Simulation summary

When Al₂Pt₂Lu (P4/nmm) (under uniaxial strain of +2% in the [110] direction) is calculated with r²SCAN, the lattice constant a is 4.117 angstrom, the c-axis lattice parameter is 10.55 angstrom, the mass density is 11.50 g/cc, the mean distance to the closest neighbouring atom is 2.586 angstrom, the shortest Al nearest-neighbour distance is 2.414 angstrom and the first-shell Al bond distance (max.) is 2.528 angstrom.
We ran r²SCAN on La6SbBi5 (C2/m) and found that its lattice constant a is 8.134 angstrom, its cell length b is 14.09 angstrom, its c-axis lattice parameter is 8.133 angstrom, its mass density is 7.560 g/cc, its mean distance to the closest neighbouring atom is 3.307 angstrom and its angle between the a and c axes of the conventional cell is 109.5 degrees.
We ran HSE on HgCd₂Mg₃Se₆ (P3m1) (under 4 GPa) and found that its lattice constant a is 4.196 angstrom, its c-axis lattice parameter is 20.37 angstrom, its mass density is 5.197 g/cc, its mean distance to the closest neighbouring atom is 2.547 angstrom, its shortest Cd nearest-neighbour distance is 2.590 angstrom and its first-shell Cd bond distance (max.) is 2.607 angstrom.
When IrB₂ (Pmmn) (under 10 GPa) is calculated with r²SCAN, the lattice constant a is 3.102 angstrom, the cell length b is 4.492 angstrom, the c-axis lattice parameter is 3.992 angstrom, the mass density is 12.77 g/cc, the mean distance to the closest neighbouring atom is 1.907 angstrom and the shortest Ir nearest-neighbour distance is 2.139 angstrom.
When 1T'-MoTe₂ (under 1 GPa) is calculated with r2SCAN+D3(BJ), the lattice constant a is 6.320 angstrom, the cell length b is 3.492 angstrom, the c-axis lattice parameter is 13.59 angstrom, the mass density is 7.791 g/cc, the mean distance to the closest neighbouring atom is 2.727 angstrom and the shortest Te nearest-neighbour distance is 2.693 angstrom. When MoTe2 (1T' monoclinic, P21/m) is measured, a = 6.328, b = 3.475, c = 13.861 Å (single crystal, synchrotron XRD, on the paper's own axes). When MoTe2 (β, monoclinic, P21/m) at ambient pressure is measured, the density is 7.67 g/cm³.
When Ga₃InSb₃As (R3m) (under uniaxial strain of -1% in the [11-20] direction) is calculated with r²SCAN, the lattice constant a is 4.335 angstrom, the c-axis lattice parameter is 42.47 angstrom, the mass density is 5.545 g/cc, the mean distance to the closest neighbouring atom is 2.598 angstrom, the shortest Ga nearest-neighbour distance is 2.456 angstrom and the first-shell Ga bond distance (max.) is 2.655 angstrom.
When Zn₂Ir₄TiHf (P4/mmm) (ordered, space group P4/mmm, 33% unlike pairs) is calculated with r²SCAN, the lattice constant a is 4.469 angstrom, the c-axis lattice parameter is 5.946 angstrom, the mass density is 15.75 g/cc and the mean distance to the closest neighbouring atom is 2.675 angstrom.
We ran r²SCAN on Al₂Cr₃MoC₂ (P3m1) and found that its lattice constant a is 2.874 angstrom, its c-axis lattice parameter is 12.87 angstrom, its mass density is 5.952 g/cc, its mean distance to the closest neighbouring atom is 2.150 angstrom, its shortest Mo nearest-neighbour distance is 2.106 angstrom and its first-shell Mo bond distance (max.) is 2.106 angstrom.
We ran r²SCAN on 9R-RuBaO₃ ((0001) biaxial strain, ε = -2%) and found that its lattice constant a is 5.639 angstrom, its c-axis lattice parameter is 21.83 angstrom, its mass density is 7.120 g/cc, its mean distance to the closest neighbouring atom is 2.151 angstrom, its shortest Ru nearest-neighbour distance is 1.964 angstrom and its first-shell Ru bond distance (max.) is 2.004 angstrom. As measured, unstrained RuBaO3 (9R, R-3m) has a = 5.75, c = 21.6 Å (ceramic).
We ran r²SCAN on Zr₂Te (Cmcm) ((010) biaxial strain, ε = -1.5%) and found that its lattice constant a is 3.680 angstrom, its cell length b is 14.77 angstrom, its c-axis lattice parameter is 4.854 angstrom, its mass density is 7.806 g/cc, its mean distance to the closest neighbouring atom is 3.027 angstrom and its shortest Zr nearest-neighbour distance is 3.002 angstrom.
We ran r²SCAN on ZnHg₂SeTe₂ (P3m1) (under 2 GPa) and found that its lattice constant a is 4.369 angstrom, its c-axis lattice parameter is 10.87 angstrom, its mass density is 7.401 g/cc, its mean distance to the closest neighbouring atom is 2.657 angstrom, its shortest Hg nearest-neighbour distance is 2.634 angstrom and its first-shell Hg bond distance (max.) is 2.769 angstrom.
We ran r²SCAN on Ga₁₀NiLa₂ (I4/mmm) and found that its lattice constant a is 4.339 angstrom, its c-axis lattice parameter is 26.08 angstrom, its mass density is 6.993 g/cc and its mean distance to the closest neighbouring atom is 2.610 angstrom. In the lab, Ga10NiLa2 (I4/mmm) shows a = 4.292, c = 26.41 Å (Ce2NiGa10 type).